PBE+D3(BJ) run on NaAlTe2 in I4/mcm, at 1 GPa (remark: doubtful) finished: hole effective mass mh* harmonically averaged over directions = 0.465 m₀
HSE06 run on Se (elemental selenium) in P3121, #152, -2.25% biaxial strain in the (0001) plane, other dimensions held finished: calculated smallest valence-to-conduction band gap at the same k-point = 1.024 eV; vs lab value: unstrained Se (P3221): smallest direct gap = 1.95 eV (at an unstated temperature)
PBEsol run on NiCoSi4 in P4/mmm, #123 finished: mean atomic volume = 12.6 Å³ per atom
PBEsol run on TlFeCo2 in Fm-3m, #225 finished: avg. Fermi velocity vF = 5.080 10⁵ m/s, largest local spin magnetic moment μ_spin = 2.804 μ_B